First-principles data

ClCo₂P (P-4m2, No. 115)
functional: PET-OMat-S (machine-learned potential)
volume: 14.7 Å³/atom

bismuth monoiodide (BiI) (P6₃/mmc, No. 194)
functional: PBE+D3(BJ)
volume: 46.1 Å³/atom
observed: BiI (C2/m): volume 39.31 Å³/atom (diffraction)

ordered Sc₀.₅Al₀.₅N (P4/mmm, No. 123), -0.8% biaxial strain in the (110) plane
functional: DFT (LDA)
volume: 9.6 Å³/atom

Rh₂SnV (I4/mmm, No. 139), -0.5% biaxial strain in the (001) plane
functional: PET-OMat-S (machine-learned potential)
volume: 15.4 Å³/atom
observed: unstrained Rh2SnV (I4/mmm): volume 15.04 Å³/atom (diffraction)

sodium metaborate (NaBO₂) (P2₁/c, No. 14)
functional: DFT-PBEsol
volume: 13.2 Å³/atom
observed: NaBO2 (R-3c): volume 11.08 Å³/atom (diffraction)

K2ZrWO6 (P4/mmm), -0.8% biaxial strain in the (100) plane
functional: DFT-PBEsol
volume: 13.0 Å³/atom

ordered Sn₀.₅Ge₀.₅ (F-43m, No. 216)
functional: DFT-r2SCAN
volume: 28.8 Å³/atom

ordered PbTe₀.₇₅Se₀.₂₅ (Pm-3m, No. 221), +2% uniaxial strain along [110]
functional: DFT-PBEsol
volume: 32.2 Å³/atom

CGe₃Si₄ (P-43m, No. 215)
functional: DFT-PBEsol
volume: 18.4 Å³/atom

BiKZn (P4/nmm, No. 129)
functional: SevenNet-0 (machine-learned potential)
volume: 32.5 Å³/atom

CuCo4AlSe8 (F-43m), -1.5% uniaxial strain along [111]
functional: MACE-MPA-0 (machine-learned potential)
volume: 18.4 Å³/atom

CdHg2ZnS4 (Cm)
functional: DFT-PBEsol
volume: 23.8 Å³/atom